ErRhIn (P-62m): calculated and measured properties

Volume: calculated: LDA 19.45 Å³/atom; GGA-PBE 21.07 Å³/atom; r²SCAN 20.59 Å³/atom | experiment: 20.55 Å³/atom (diffraction)